Within DFT (r2SCAN), AgAlBa2Zn2 (space group Ibam, orthorhombic) is found to have a nearest-neighbour Zn–Al distance of 2.64 Å, a nearest-neighbour Ag–Zn distance of 2.75 Å and a nearest-neighbour Ba–Zn distance of 3.34 Å.
NdTeF (space group P4/nmm) was studied in DFT (r2SCAN), where its F 2p orbital occupancy per atom equals 5.6 and its occupied F 2p band center relative to the valence band maximum equals -6.67 eV.
CrMgO3 (space group P-1, triclinic) was studied in r2SCAN+U, where its ratio of bulk to shear moduli (K/G) equals 1.87, its longitudinal sound velocity equals 8.51 km/s, its S-wave velocity VS equals 4.75 km/s, its average sound speed v_avg equals 5.29 km/s, its Debye temperature equals 736 K and its theoretical minimum κL equals 2.2 W m-1 K-1.
AuF6Sr2 (space group Cmce, orthorhombic) was studied in r2SCAN shifted to the HSE06 gap, where its refractive index at 589 nm for light polarized along a equals 1.60, its b-axis refractive index at 589 nm equals 1.56 and its nc(589 nm) equals 1.56.
AgSc2Y (space group Immm, orthorhombic) was studied in DFT (r2SCAN), where its density of states at the Fermi level equals 1.32 per eV per atom.
Within r2SCAN+rVV10, TlHfH2Cl8 (space group C2/m) is found to have a calculated energy gap including spin-orbit interaction of 0.00 eV.
Within DFT (r2SCAN), AsSeU (space group P4/nmm, tetragonal) is found to have a net magnetization of 0.89 μB per atom. Experimentally, it has a saturation moment per atom of 0.43 μB (4.2 K, spontaneous moment from easy-axis magnetisation).
VNiRuGe (space group I-4m2) was studied in DFT (r2SCAN), where its Re εr at 633 nm wavelength equals 12 and its ε″(633 nm) equals 30.
GeRbScSe3 (space group P21/m, monoclinic) was studied in r2SCAN+rVV10, where its mean net atomic charge of Rb from Bader analysis equals 0.81 e, its mean net atomic charge of Sc from Bader analysis equals 1.81 e, its mean net atomic charge of Ge from Bader analysis equals 0.57 e and its mean net atomic charge of Se from Bader analysis equals -1.06 e.
HO4PRb2 (space group P21, monoclinic) was studied in hybrid DFT (HSE06), where its calculated VBM–CBM gap equals 6.08 eV.
Within r2SCAN shifted to the HSE06 gap+SOC, LiNaPo (space group Pnma, orthorhombic) is found to have a calculated excess of the optical onset over the energy gap of 0.15 eV, an energy at which direct absorption first reaches 10 per micrometre of 2.84 eV, a coefficient of direct absorption for 589 nm light of 4.1 per μm and a η_max of an ideal 0.5 μm thick solar cell (direct transitions only) of 29.2 %.
Bi2CuIrO8 (space group Cmmm, orthorhombic) was studied in DFT (r2SCAN), where its stiffness matrix element C11 equals 321 GPa, its stiffness matrix element C12 equals 7.8 GPa, its stiffness matrix element C13 equals 157 GPa, its stiffness matrix element C22 equals 271 GPa, its stiffness matrix element C23 equals 65.7 GPa and its stiffness matrix element C33 equals 295 GPa.
Ba4LaCrTi4O15 (space group Cmmm) was studied in r2SCAN+U shifted to the HSE06 gap, where its refractive index extrapolated to infinite wavelength equals 2.27, its ion-clamped dielectric constant equals 5.16, its n at 589 nm equals 2.36, its Δn (long-wavelength limit) equals 0.023, its Δn(589 nm) equals 0.034 and its Vd equals 17.
Within r2SCAN+rVV10, NaRbS2Zn (space group C2/c, monoclinic) is found to have a heat of formation of -1.21 eV/atom.
Al2C2NbTi3 (space group P3m1, trigonal) was studied in DFT (r2SCAN), where its average Bader volume per Ti atom equals 10.0 Å3, its average Bader volume per Nb atom equals 14.6 Å3, its average Bader volume per Al atom equals 21.3 Å3 and its average Bader volume per C atom equals 12.4 Å3.
Within r2SCAN+rVV10, La3Sb2Y (space group Ibam, orthorhombic) is found to have a Sb 5s orbital occupancy per atom of 1.5, an occupied Sb 5s band center relative to the Fermi level of -9.43 eV, a Sb 5p orbital occupancy per atom of 3.7 and an occupied Sb 5p band center relative to the Fermi level of -2.76 eV.